Computed values

O4 Sb2 Sr1 in C2/m was studied in HISS+SOC, where its computed smallest direct gap equals 4.618 eV.
Ag1 Ba1 Ga1 Zn2 in Imm2 (at 4 GPa) was studied in HSE06, where its density of states within about 0.2 eV of the Fermi energy equals 0.344 states/eV per atom.
Within PET-OMAD-S (machine-learned potential), In1 O2 Rb1 in R3̄m is found to have a V/N of 15.4 Å³/atom.
Within WC, Li1 O4 Rb1 S1 in F4̄3m (remark: doubtful: it includes the strain energy of another functional's geometry) is found to have a heat of formation of -1.91 eV per atom.
Within rSCAN, As4 Be1 Hg1 Sn2 in I4̄ (remark: doubtful: it includes the strain energy of another functional's geometry) is found to have a heat of formation of -0.13 eV per atom.
Cl4 In2 Zn1 in C2/m was studied in r²SCAN, where its electron effective mass m* equals 0.66 m_e.
half-Heusler TiPtGe (+2% uniaxial strain along [001]) was studied in GGA-PBEsol, where its total energy per atom referenced to zero strain equals 2.330 meV/atom and its σ (uniaxial, tension positive) equals 2.259 GPa.
O1 Sc2 Ti1 in P6₃/mmc was studied in LDA, where its density of states within about 0.2 eV of the Fermi energy equals 0.862 states/eV per atom.
I1 Sb1 Te1 in P3m1 was studied in r²SCAN+D3(BJ), where its lattice parameter a equals 4.264 angstrom, its c-axis lattice parameter equals 6.937 angstrom, its calculated density equals 5.720 g/cm^3, its average nearest-neighbor distance equals 3.054 angstrom and its average distance between Sb and its 6 nearest neighbours equals 3.096 angstrom. Experimentally, I1 Sb1 Te1 (orthorhombic) has a density of 5.96 g/cm³ (X-ray density).
Al1 Ga1 O8 P2 in Cm was studied in GGA-PBEsol (remark: doubtful: two programs disagree under PBEsol), where its V/N equals 11.3 Å³/atom.
elpasolite Cs₂KAlF₆ was studied in GGA-PBEsol, where its G_VRH equals 20.40 GPa, its VRH Young's modulus equals 52.49 GPa, its elastic constant C11 equals 74.62 GPa, its elastic constant C12 equals 24.08 GPa and its elastic constant C44 equals 17.68 GPa.
Within r²SCAN, K2CuBi in Cmcm is found to have a lowest zone-centre optic mode frequency (negative when imaginary) of -25.43 cm⁻¹.
Ag8 Au2 In1 Sn1 in Cm was studied in HSE06, where its density of states within about 0.4 eV of the Fermi energy equals 0.237 states/eV per atom and its ΔH_mix relative to AuAg₄Sn (Amm2) and AuAg₄In (Amm2) equals 0.200 meV/atom.
Co1 Mn1 Zn4 in P4/mmm was studied in GGA-PBEsol, where its computed E_gap equals 0.00 eV.
Within PET-MAD-S 1.6 (machine-learned potential), Al1 As1 P1 Sb1 in P4̄m2 (remark: without LO-TO splitting) is found to have a highest-frequency Γ mode without LO–TO splitting of 382 cm⁻¹.
Within rev-vdW-DF2, Pd1 Ti3 in I4/mmm is found to have an average electron speed at the Fermi level of 1.836 10⁵ m/s.
Within r²SCAN, Al1 Lu1 Mg1 O4 in Imma is found to have an electron effective mass m* of 0.40 m_e.
Within GGA-PBEsol, Au4 Cs3 Na1 in Pm3̄m is found to have a direction-averaged hole mass mh (harmonic mean) of 0.377 m_e, a G_VRH of 4.35 GPa, a VRH Young's modulus of 11.58 GPa, an elastic constant C11 of 28.96 GPa and an elastic constant C12 of 2.59 GPa.
Ir7 Ru1 in P6̄m2 was studied in OFR2, where its density of states within about 0.4 eV of the Fermi energy equals 1.147 states/eV per atom and its mixing enthalpy (reference states: Ru and Ir, both in space group P63/mmc) equals -29.25 meV/atom.
Within GGA-PBEsol, Mg3 Se4 Zn1 in R3̄m is found to have a computed E_gap of 0.84 eV.
Within rMS-RPBEl, In4BSb5 in R3m (remark: doubtful: it includes the strain energy of another functional's geometry) is found to have a heat of formation of 0.16 eV per atom.
Ca1 K1 O4 Rb1 Sn1 in P2/m was studied in WC, where its computed E_gap equals 1.96 eV.
Cu1 Ir1 Mg4 in I422 (at 2.5 GPa) was studied in r²SCAN+SOC, where its V/N equals 17.4 Å³/atom.
Within SevenNet-l3i5 (machine-learned potential), Co3 Cr2 Fe1 Ta6 in Immm is found to have a heat of formation of -0.17 eV per atom.
Within vdW-DF2, Hf1 Se8 Sn2 Zr1 in P1̄ is found to have a V/N of 29.4 Å³/atom.
Within SG4, As1 Ba2 La1 O6 in C2/m is found to have a computed E_gap of 3.87 eV.
Pt1 Rh1 Ti1 in Imm2 was studied in r²SCAN+SOC, where its heat of formation equals -0.74 eV per atom.
Within PET-OMat-S (machine-learned potential), Ti2TaMoSi4 in Pmm2 is found to have a G_VRH of 51.25 GPa, a VRH Young's modulus of 138.4 GPa, a Hill-averaged Poisson ratio of 0.350, a polycrystalline longitudinal sound velocity of 5.803 km s⁻¹, a transverse elastic wave velocity in the polycrystal of 2.787 km s⁻¹ and a θD^el of 376.1 K.
Within GGA-PBEsol, Co1 Pt1 Se4 in P2/m (-3% uniaxial strain along [010]) is found to have a density of states within about 0.2 eV of the Fermi energy of 0.386 states/eV per atom.
Within GGA-PBEsol, L21 TaNi₂Ga is found to have a V/N of 12.9 Å³/atom. Experimentally, TaNi2Ga (Fm-3m) has a volume of 13.05 Å³/atom (diffraction).
P3 Rh4 Sr1 in P4/mmm was studied in HSE06 (remark: doubtful: it includes the strain energy of another functional's geometry), where its heat of formation equals -1.08 eV per atom.
Within TASK, Cs1 Rb1 S1 in R3̄m (remark: doubtful) is found to have a direction-averaged hole mass mh (harmonic mean) of 3.219 m_e.